Rb2BrCl (space group P4/mmm)
functional: DFT (PBE)
mean atomic volume: 40.5 Å³/atom

HfPtSi (space group Pnma)
functional: DFT (PBEsol)
mean atomic volume: 15.7 Å³/atom
lab value: volume 15.91 Å³/atom (diffraction)

CsCl-type CuSc
functional: r2SCAN meta-GGA
mean atomic volume: 17.0 Å³/atom
lab value: volume 17.26 Å³/atom (diffraction)

cubic AlP
functional: PET-MAD-S 1.6 (machine-learned potential)
mean atomic volume: 20.5 Å³/atom

Y4AsP3 (space group Pm-3m)
functional: DFT (PBEsol)
mean atomic volume: 22.4 Å³/atom

CN₂TiV₂ (space group P6̄m2)
functional: r2SCAN meta-GGA
remark: doubtful
mean atomic volume: 9.2 Å³/atom

AgLi (space group R3̄m)
functional: PBE+D4
mean atomic volume: 15.3 Å³/atom
lab value: AgLi (Pm-3m): volume 15.90 Å³/atom (diffraction)

C₂NbTa₃ (space group P3m1)
functional: PET-MAD-S 1.6 (machine-learned potential)
mean atomic volume: 13.9 Å³/atom

Ni₃S₂Sc₂ (space group R3̄m)
functional: DFT-LDA
mean atomic volume: 14.0 Å³/atom

antifluorite K₂Te, under an applied pressure of 3 GPa
functional: DFT-LDA
mean atomic volume: 36.3 Å³/atom
lab value: K2Te (Fm-3m) at ambient pressure: volume 45.15 Å³/atom (diffraction)

HgK₄P₂ (space group R3̄m)
functional: PET-OMAD-S (machine-learned potential)
mean atomic volume: 34.7 Å³/atom
lab value: volume 35.78 Å³/atom (diffraction)

NaNCO (space group R3m), +1% biaxial strain in the (0001) plane
functional: SevenNet-0 (machine-learned potential)
mean atomic volume: 15.0 Å³/atom
lab value: unstrained NaNCO (R3m): volume 13.93 Å³/atom (diffraction)

C₂HfSi (space group P4̄m2), uniaxial strain ε = -3% along [100]
functional: DFT (PBE)
mean atomic volume: 13.1 Å³/atom

fluorite-type AuGa₂, under biaxial strain of -1.5% in the (001) plane
functional: PET-OMat-S (machine-learned potential)
mean atomic volume: 19.7 Å³/atom
lab value: unstrained AuGa2 (Fm-3m): volume 18.57 Å³/atom (diffraction)

La₂SSe₂ (space group P3̄m1)
functional: vdW-DF-cx
remark: doubtful: it relaxed to a cell whose proportions differ from the given one's by over 8%
mean atomic volume: 27.8 Å³/atom

AlMoTiW (space group F4̄3m)
functional: PET-OMAD-S (machine-learned potential)
mean atomic volume: 15.3 Å³/atom

alpha-BeO₄S, under biaxial strain of -2.4% in the (001) plane
functional: DFT (PBEsol)
mean atomic volume: 11.4 Å³/atom
lab value: unstrained BeO4S (I-4): volume 11.59 Å³/atom (diffraction)

NNbZr (space group P3m1)
functional: MACE-MPA-0 (machine-learned potential)
mean atomic volume: 14.8 Å³/atom

β-cristobalite O₂Si (space group I4̄2d)
functional: revPBE
mean atomic volume: 14.7 Å³/atom
lab value: O2Si (P3221): volume 12.55 Å³/atom (diffraction)

Cu₂La (space group P6/mmm)
functional: DFT-LDA
mean atomic volume: 19.1 Å³/atom
lab value: volume 20.81 Å³/atom (diffraction)

Li (space group Im-3m), -4.5% biaxial strain in the (001) plane
functional: DFT (PBEsol)
mean atomic volume: 20.4 Å³/atom
lab value: unstrained Li (Im-3m): volume 21.61 Å³/atom (293 K, diffraction)

epsilon-NTa (space group P6̄2m)
functional: r2SCAN meta-GGA
mean atomic volume: 11.4 Å³/atom
lab value: volume 11.34 Å³/atom (diffraction)

InN, under biaxial strain of -0.8% in the (0001) plane
functional: DFT (PBEsol)
mean atomic volume: 15.4 Å³/atom
lab value: unstrained InN (P63mc): volume 15.39 Å³/atom (diffraction)

Ba2NF (space group R-3m)
functional: SevenNet-l3i5 (machine-learned potential)
mean atomic volume: 23.9 Å³/atom